In experiments on La2Hf2O7 (Fd-3m), the highest zone-centre phonon is 755 cm⁻¹ (pyrochlore, powder, highest Raman-active mode, F2g, Raman spectroscopy). Within HSEsol, pyrochlore lanthanum hafnium oxide (remark: without LO-TO splitting) is found to have a highest Γ-point phonon frequency of 775 cm⁻¹.

The (013) face of Mg₂Pt₂Ga (Immm) was studied in r2SCAN meta-GGA, where its vacuum work function equals 3.80 eV.

YGaN₂ (Pmma) was studied in r2SCAN meta-GGA, where its density ρ equals 5.49 g/cm³ and its cohesive energy E_c equals 5.14 eV atom⁻¹.

Within r2SCAN+U, CuCrTeO6 (Pnn2) is found to have a density ρ of 6.07 g/cm³, an energy above the lowest-energy combination of other phases of 47 meV/atom and a density of states at the Fermi level of 0.09 per eV per atom.

Experimentally, MoTe2 (P63/mmc) has a smallest direct gap of 1.06 eV (roughly, as the A exciton's energy, at an unstated temperature, by spectroscopic ellipsometry, on exfoliated multilayer flakes), a band gap of 1.0 eV (2H) and a density of 7.7 g/cm³ (hexagonal, 298 K). Within HSE06+D3, MoTe₂ (molybdenum ditelluride) (P6₃/mmc) is found to have a calculated minimum direct energy gap of 1.34 eV, a calculated E_gap with SO coupling of 0.86 eV, a density ρ of 8.48 g/cm³ and an energy above the lowest-energy combination of other phases of -120 meV/atom.

ScPt6Sn (P4/mmm) was studied in r2SCAN meta-GGA, where its shear modulus equals 79 GPa and its Young's modulus of elasticity equals 211 GPa.

In the lab, BaC4O4 (I4/mcm) shows a volume of 13.94 Å³/atom (diffraction). BaC₄O₄ (barium squarate) (I4/mcm) was studied in r2SCAN+rVV10, where its cell volume per atom equals 13.7 Å³ per atom.

Bi₃AsTe₆ (R3m) was studied in r2SCAN meta-GGA, where its electronic contribution to the dielectric constant equals 29.28.

CdI2-type germanium(IV) sulfide was studied in PBEsol, with HSE06's band energies, where its acoustic-phonon resistivity share ρ_ac/ρ for electrons (nearest 5%) equals 10 %, its electron momentum relaxation time equals 18 fs, its electron mobility along the highest-mobility axis (full matrix elements) equals 100 cm²/Vs, its magnitude of the thermoelectric power α for electron doping of 10¹⁸ cm⁻³ within that model equals 500 μV/K, its m*_DOS (electrons, HSE06 bands) equals 1.76 m0 and its μ_n (basal plane) equals 100 cm²/Vs.

Mg₂GeSiN₄ (Pc) was studied in HSE06 hybrid DFT, where its calculated band gap E_g equals 4.93 eV.

When Ni3Al (Cu3Au type, Pm-3m) is measured, the band gap is 0 eV (a metal, no gap). γ′-trinickel aluminide (without spin polarization) was studied in r2SCAN meta-GGA, where its calculated band gap E_g equals 0.00 eV.

CsNO3 (Pmmn) was studied in BSE on r2SCAN, where its X-ray linear dichroism (XLD) at the nitrogen K edge equals 21.18 Mb and its E_CBM − E_peak for the first N K-edge XANES peak (BSE) equals 6.7 eV.